We ran r2SCAN meta-GGA on V3Cr3Sn2 in R32 and found that its average volume per atom is 16 A^3/atom. When Rb2AmCl5 in Pnma is calculated with r²SCAN+rVV10, the average volume per atom is 29 A^3/atom. When Cs2CuMnS4 in Fddd is calculated with r²SCAN+rVV10, the average volume per atom is 28 A^3/atom. We ran r²SCAN+U on CuFe5O8 in F-43m and found that its average volume per atom is 11 A^3/atom. We ran r²SCAN+rVV10 on Be4(P2S6)3 in C2/m and found that its average volume per atom is 21 A^3/atom. We ran r2SCAN meta-GGA on Zn4Al3 in P-1 and found that its average volume per atom is 15 A^3/atom. We ran r²SCAN+rVV10 on BaHfBi2 in R-3m and found that its average volume per atom is 34 A^3/atom. When C12H8AgF6N6P in P-1 is calculated with r²SCAN+rVV10, the average volume per atom is 11 A^3/atom. In experiments on it, the volume is 11.26 Å³/atom (110 K, diffraction). We ran r²SCAN+rVV10 on AgSn4Se8 in R-3m and found that its average volume per atom is 26 A^3/atom. When OsBr6F2 in P21/c is calculated with r²SCAN+rVV10, the average volume per atom is 27 A^3/atom. When Er5Mg24 in I-43m is calculated with r2SCAN meta-GGA, the average volume per atom is 24 A^3/atom. We ran r2SCAN meta-GGA on SrMg3Au3 in P63/m and found that its average volume per atom is 23 A^3/atom. When La2NiCoO6 in P21/c is calculated with r²SCAN+U, the average volume per atom is 11 A^3/atom. We ran r2SCAN meta-GGA on BiAuO2 in C2/m and found that its average volume per atom is 18 A^3/atom. We ran r2SCAN meta-GGA on BaCu(CO3)F2 in P63/m and found that its average volume per atom is 12 A^3/atom. Measurements on BaCu(CO3)F2 (Pbcm) find a volume of 12.48 Å³/atom (diffraction). We ran r2SCAN meta-GGA on Sr5In in C2/m and found that its average volume per atom is 49 A^3/atom. We ran r2SCAN meta-GGA on Fe2P-type Pt2Ge and found that its average volume per atom is 15 A^3/atom. We ran r2SCAN meta-GGA on SrCeMoN4 in P21/m and found that its average volume per atom is 17 A^3/atom. When AuSbOSe in P21 is calculated with r2SCAN meta-GGA, the average volume per atom is 26 A^3/atom. When AuZn in P213 is calculated with r2SCAN meta-GGA, the average volume per atom is 16 A^3/atom. In experiments on AuZn (Pm-3m), the volume is 15.58 Å³/atom (diffraction). When Mn4OF6 in P42/nmc is calculated with r²SCAN+U, the average volume per atom is 12 A^3/atom. We ran r2SCAN meta-GGA on MnNiPd3 in Cmcm and found that its average volume per atom is 14 A^3/atom. We ran r2SCAN meta-GGA on La4MgRh in F-43m and found that its average volume per atom is 31 A^3/atom. When LaAu5In in I-4m2 is calculated with r2SCAN meta-GGA, the average volume per atom is 21 A^3/atom. When TaW7 in P4/mmm is calculated with r2SCAN meta-GGA, the average volume per atom is 16 A^3/atom. When Hf3IrCu2 in P-3m1 is calculated with r2SCAN meta-GGA, the average volume per atom is 17 A^3/atom. When Zr3Ni6Al2 in Im-3m is calculated with r2SCAN meta-GGA, the average volume per atom is 14 A^3/atom. We ran r2SCAN meta-GGA on Sc12Co6Te in Im-3 and found that its average volume per atom is 19 A^3/atom. We ran r²SCAN+U on CsFeSbF6 in P1 and found that its average volume per atom is 19 A^3/atom. We ran r²SCAN+rVV10 on PtBi4 in I41/a and found that its average volume per atom is 29 A^3/atom. When FrLiLa2O4 in Cmcm is calculated with r2SCAN meta-GGA, the average volume per atom is 18 A^3/atom. We ran r²SCAN+rVV10 on KAg2CuCl6 in P1 and found that its average volume per atom is 24 A^3/atom.